[DFT-PBEsol] BaTiO3 (Pm-3m), on the lattice of PbTiO3: shear modulus (Hill average) = 130.4 GPa, Young's modulus (Hill average) = 324.8 GPa, elastic constant C11 = 378.8 GPa, elastic constant C12 = 129.6 GPa, elastic constant C44 = 134.3 GPa; vs experimental value: unstrained BaTiO3 (cubic, Pm-3m): Young's modulus 120 GPa (ceramic, above Tc), C11 214 GPa, C12 140 GPa, C44 119 GPa; unstrained BaTiO3 (tetragonal, P4mm): shear modulus 67 GPa (polycrystal, 293 K)
[HSE06@PBE] trigonal Sn2SSe3 (P3m1): theoretical band gap = 1.10 eV
[PW91] HfSiC2 (P3m1) (remark: doubtful: it includes the strain energy of another functional's geometry): formation energy = -0.16 eV per atom
[PET-MAD-S 1.6 (machine-learned potential)] CsLaNb2O7 (P4/mmm), -2% uniaxial strain along [100]: volume = 15.5 Å³ per atom; vs experimental value: unstrained CsLaNb2O7 (P4/mmm): volume 15.49 Å³/atom (296 K, diffraction)
[HSE06@PBE] BaCaZr2O6 (P4/mmm), started as P4/mmm (form 2): theoretical band gap = 5.13 eV
[DFT (r2SCAN)] hexagonal Ir6YCeB4 (P6/mmm), on the lattice of CeYCo6B4: density of states within about 0.4 eV of the Fermi level = 0.366 states/eV per atom
[MACE-MPA-0 (machine-learned potential)] trigonal ScInB4N6 (P3m1): formation energy = -0.48 eV per atom
[DFT (r2SCAN)] cubic Hf2SrBaO6 (Fm-3m), -3.6% biaxial strain in the (001) plane: volume = 13.4 Å³ per atom